First-principles data

| compound | space group | case | theory | remark | result | measured |
|---|---|---|---|---|---|---|
| ordered W0.5Mo0.5S2 | P-6m2 | +1% isotropic strain within the (0001) plane | TPSS | - | calculated energy gap 0.7 eV | unstrained W0.5Mo0.5S2 (alloy, P63/mmc): band gap = 1.4 eV (photoluminescence at ambient conditions) |
| Fe1 Li1 N1 | P63mc | -1.5% [0001] uniaxial strain | MACE-MPA-0 (machine-learned potential) | doubtful: it relaxed to a cell whose proportions differ from the given one's by over 8% | average volume per atom 10 Å³ per atom | - |
| Al1 In1 Mg1 O4 | R3m | - | DFT-PBE | - | orientationally averaged effective hole mass (harmonic average) 2.708 m₀ | - |
| LaLu2NbO7 | Cmcm | - | HSE06@PBE | - | calculated E_g^dir 5.036 eV | - |
| C3 Fe17 Sc2 | R-3m | - | DFT-PBEsol | - | average volume per atom 11 Å³ per atom | - |
| Ga1 In1 S1 Te2 | - | 2D form | DFT (LDA) | - | electronic density of states near the Fermi level (within about 0.2 eV) 0.376 states/eV per atom | - |
| antifluorite Mg2Pb | - | external pressure of 1.5 GPa | EAM (force field) | - | average volume per atom 29 Å³ per atom | Mg2Pb (Fm-3m) at ambient pressure: volume = 26.62 Å³/atom (diffraction) |
| ordered SnSe0.75S0.25 | Pm-3m | +2.4% isotropic strain within the (111) plane | hybrid DFT (HSE06) | - | calculated energy gap 0.0 eV | unstrained SnSe0.75S0.25 (alloy, Pnma): band gap = 0.94 eV (300 K) |